When SmYO2Br2 (Imma) is calculated with M05-2X, the maximum atom-resolved spin moment is 4.937 μB.
Experiment gives Ba2MnTeO6 (Fm-3m) an ordered moment of 4.34 μB (for Mn, 2.1 K, neutron powder diffraction). When Ba2MnTeO6 (Fm-3m) is calculated with SCAN (remark: not the ground state), the maximum atom-resolved spin moment is 4.513 μB.
We ran PBEsol+D3(BJ) on monoclinic CuCl$_{3}$ (C2/m) (uniaxial strain ε = -1.2% along [001]) and found that its maximum atom-resolved spin moment is 0.646 μB.
When tetragonal NaBVO$_{4}$ (I-4) is calculated with r2SCAN+D3(BJ), the maximum atom-resolved spin moment is 0.810 μB.
When tetragonal FeKI$_{4}$ (P-4) is calculated with r2SCAN50, the maximum atom-resolved spin moment is 4.115 μB.
We ran hybrid DFT (HSE06) on triclinic CuCs$_{3}$F$_{6}$ (P-1) (at 2 gigapascals) and found that its maximum atom-resolved spin moment is 1.300 μB.
Measurements on MnLiO2 (Pmmn) find an ordered moment of 3.69 μB (for Mn, 11 K, neutron powder diffraction). When layered MnLiO$_{2}$ is calculated with MS-PBEl (remark: not the ground state), the maximum atom-resolved spin moment is 3.657 μB.
When CaMnC2O6 (R-3) is calculated with PBEsol+SOC, the maximum atom-resolved spin moment is 4.503 μB and the maximum absolute site-resolved orbital moment m$_{orb}$ is 0.000 μB.
When Pb2MnTeO6 (Fm-3m) is calculated with SCAN (remark: not the ground state), the maximum atom-resolved spin moment is 4.505 μB.
When ZrNb2ReS8 (P3m1) (+0.8% biaxial strain in the (0001) plane) is calculated with HISS, the maximum atom-resolved spin moment is 0.677 μB.
When triclinic CrCaBr$_{5}$Cl (P1) is calculated with DFT (LDA), the maximum atom-resolved spin moment is 2.558 μB.
We ran TASK on orthorhombic ScGdO$_{3}$ (Pnma) (uniaxial strain ε = +2% along [100]) and found that its maximum atom-resolved spin moment is 6.752 μB.
When orthorhombic PtNO$_{2}$F$_{6}$ (Cmmm) is calculated with PBEsol+SOC, the maximum atom-resolved spin moment is 0.228 μB and the maximum absolute site-resolved orbital moment m$_{orb}$ is 0.321 μB.
We ran CAM-B3LYP on cubic FeLaF$_{6}$ (Fm-3m) (-0.8% isotropic strain within the (110) plane) and found that its maximum atom-resolved spin moment is 4.281 μB, its strain energy E$_{s}$ is 0.980 meV atom⁻¹ and its mean biaxial stress (tension positive) is -1.020 GPa.
When BaCu3O4 (Cmmm) (+4.5% uniaxial strain along [001]) is calculated with hybrid DFT (HSE06) (remark: doubtful), the maximum atom-resolved spin moment is 0.645 μB.
In the lab, CrSiTe3 (R-3) shows an ordered moment of 2.86 μB (layered rhombohedral, single crystal, for Cr, 2 K, dc magnetization). We ran rVV10 on rhombohedral CrSiTe$_{3}$ (R-3) and found that its maximum atom-resolved spin moment is 3.117 μB.